Calculated properties

* Cs2PuBr3Cl3 in P1: PET-OMat-S (machine-learned potential) bulk modulus 7 GPa
* tetragonal Be2CuGaSe4 (beryllium copper gallium selenide) in I-42m, #121: MACE-MPA-0+D3(BJ) (machine-learned potential) lowest zone-centre optic mode frequency (negative when imaginary) 90.64 cm-1
* rhombohedral LiSc2NbO6 (lithium scandium niobium oxide) in R3, #146: PBEsol formation energy per atom -3.10 eV/atom
* Na3F2Cl in P-3m1: AM05 calculated direct band gap 3.958 eV
* Ag2ZnSiS4 in I-4: r²SCAN+D3(BJ)-ATM me* 0.22 m_0
* rocksalt tantalum carbide in Fm-3m, #225, ε = +3% along [111], all other strain components zero: N12 near-Fermi-level density of states (DOS, window half-width ≈ 0.2 eV) 0.313 states/eV per atom, average band velocity magnitude at EF 9.414 10⁵ m/s, energy difference ΔE with respect to the unstrained lattice 16.60 meV per atom, axial stress under uniaxial loading (tensile positive) 16.99 GPa
* BeTe in P42/mnm, at 4 GPa: LDA mean atomic volume 21.2 Å³ per atom
* tetragonal zinc oxide (ZnO) in I4cm, #108, -1.5% (110) biaxial strain: PBEsol mean atomic volume 13.0 Å³ per atom; vs experiment: unstrained ZnO (P63mc): volume = 11.90 Å³/atom (293 K, diffraction)
* rhombohedral Ba2AgO2F in R-3m, #166: r²SCAN bulk modulus 51 GPa
* trigonal intermetallic CoNiCuSn2 in P3m1, #156, +1% (11-20) biaxial strain: r²SCAN (remark: without LO-TO splitting) highest-frequency Γ mode without LO–TO splitting 266 cm-1
* MgCd3STe3 in Amm2: PET-OMat-S (machine-learned potential) modulus of rigidity (Hill average) 13.32 GPa, aggregate Young's modulus Y (VRH) 35.82 GPa, VRH Poisson's ratio 0.345, longitudinal wave velocity of the polycrystalline aggregate 3.401 km/s, transverse elastic wave velocity in the polycrystal 1.655 km/s, elastic-constant Debye temperature TD 172.3 K
* orthorhombic B5N3AsP in Amm2, #38: BEEF-vdW (remark: doubtful: it includes the strain energy of another functional's geometry) excess enthalpy over a mechanical mixture of Cm B5N3P2 and Cm B5N3As2 17.04 meV per atom
* orthorhombic SrPb4Se5 (strontium lead selenide) in Immm, #71: GW (G₀W₀@HSE06) calculated band gap Eg 1.47 eV
* orthorhombic Cu2SiS3 in Cmc21, #36, uniaxial strain ε = -1% along [100]: PBEsol mean atomic volume 17.0 Å³ per atom
* tetragonal ordered Sn0.2Si0.8C in I-4m2, #119: optB88-vdW (remark: doubtful) hole eff. mass (directional harmonic avg.) 0.560 m_0
* tetragonal Sr5MgN2Sb2 in I4/mmm, #139: B3PW91 calculated band gap Eg 0.99 eV
* PdAl in P213, +1% biaxial strain in the (001) plane: r²SCAN near-Fermi-level density of states (DOS, window half-width ≈ 0.2 eV) 0.257 states/eV per atom, energy difference ΔE with respect to the unstrained lattice 2.454 meV per atom, mean in-plane stress σ∥ (positive = tensile) 2.705 GPa
* MnSn2 in P4/mmm: LDA (remark: not the ground state) magnetic moment 1.12 μ_B/atom
* Pb4Se3Te in Cmmm: PBEsol (remark: doubtful: the gap is so narrow that the bands may be crossed or inverted) calculated band gap Eg 0.05 eV
* rhombohedral SrCu2Ge (strontium copper germanide) in R-3m, #166: PBEsol (remark: without LO-TO splitting) highest-frequency Γ mode without LO–TO splitting 229 cm-1
* orthorhombic BaSrGaGe (barium strontium gallium germanide) in Amm2, #38: HSE06 formation energy per atom -0.55 eV/atom
* Cu7Ge in Fm-3m: WC formation energy per atom -0.01 eV/atom
* 3R-silver aluminate, applied [0001]–[11-20] shear of +1.5%: PBEsol lowest zone-centre optic mode frequency (negative when imaginary) 99.47 cm-1, ε∞ (isotropic average) 6.018, orientationally averaged refractive index in the long-wavelength limit 2.453
* tetragonal CuInSiSe4 in I-4, #82: PBEsol lowest zone-centre optic mode frequency (negative when imaginary) 62.10 cm-1
* Cd3ZnSe2Te2 in R3m: PBEsol elastic modulus C33 80.93 GPa, elastic modulus C44 14.51 GPa, VRH Poisson's ratio 0.344, longitudinal wave velocity of the polycrystalline aggregate 3.508 km/s, transverse elastic wave velocity in the polycrystal 1.712 km/s, elastic-constant Debye temperature TD 185.2 K
* orthorhombic CuPSe in Pmn21, #31: PBEsol near-Fermi-level density of states (DOS, window half-width ≈ 0.2 eV) 0.453 states/eV per atom
* monoclinic Cu2HgGeTeS2Se in Cm, #8: HSE06 (remark: doubtful: it includes the strain energy of another functional's geometry) formation energy per atom -0.31 eV/atom
* orthorhombic Au2B (gold boride) in Pnnm, #58: vdW-DF-cx formation energy per atom 0.54 eV/atom
* monoclinic ordered Mg0.25Cd0.25Zn0.5S in Cm, #8: HISS calculated band gap Eg 3.58 eV
* tetragonal Ag2ZnZrTe4 (silver zinc zirconium telluride) in I-4, #82: r²SCAN formation energy per atom -0.46 eV/atom
* hexagonal intermetallic CdAgZn in P-6m2, #187: PBEsol mean atomic volume 17.0 Å³ per atom
* rhombohedral ordered W0.5Mo0.5O3 in R3m, #160: r²SCAN lowest zone-centre optic mode frequency (negative when imaginary) -52.04 cm-1